Calculated properties

In experiments on N2 (Pa-3), the optical gap is 8.5 eV (film, 6 K, VUV absorption).
Q: What does r2SCAN+D3(BJ)-ATM give for N in C222_1 (at 2 GPa)?
A: The calculated VBM–CBM gap is 7.48 eV.

Task: estimate the r2SCAN meta-GGA result for the potassium iridium selenide KIrSe2 in R3m.
Answer: calculated VBM–CBM gap 1.20 eV

Q: What does HSE06 hybrid DFT give for the beryllium mercury cadmium selenide BeHgCdSe3 in Imm2?
A: The calculated VBM–CBM gap is 1.33 eV.

Task: estimate the HSE06 hybrid DFT result for Ti3Si4C7 in R3m (-2% biaxial strain in the (10-10) plane).
Answer: calculated VBM–CBM gap 1.50 eV

Task: estimate the r2SCAN+rVV10 result for ordered Hf0.75Zr0.25Se2 in P-3m1.
Answer: calculated VBM–CBM gap 0.67 eV

Task: estimate the DFT-LDA result for Zn2PbSeS3 in Cm (remark: doubtful: the gap is so narrow that the bands may be crossed or inverted).
Answer: calculated VBM–CBM gap 0.05 eV

Task: estimate the DFT-LDA result for intermetallic VNi in P2_1/m (+0.8% uniaxial strain along [010]).
Answer: calculated VBM–CBM gap 0.00 eV

Task: estimate the HISS result for MgZn3S2Se2 in R-3m.
Answer: calculated VBM–CBM gap 0.77 eV

Q: What does HISS give for Y10PN in P2/m (+1% biaxial strain in the (001) plane)?
A: The calculated VBM–CBM gap is 0.00 eV.

Task: estimate the HSE06 hybrid DFT result for CdAlSbTe in R3m.
Answer: calculated VBM–CBM gap 1.68 eV

Q: What does WC give for MgIn2SiO6 in R-3?
A: The calculated VBM–CBM gap is 1.97 eV.

Q: What does HISS give for intermetallic Ti6Nb2VZn3 in Cmmm (+2.4% biaxial strain in the (001) plane, other dimensions held)?
A: The calculated VBM–CBM gap is 0.00 eV.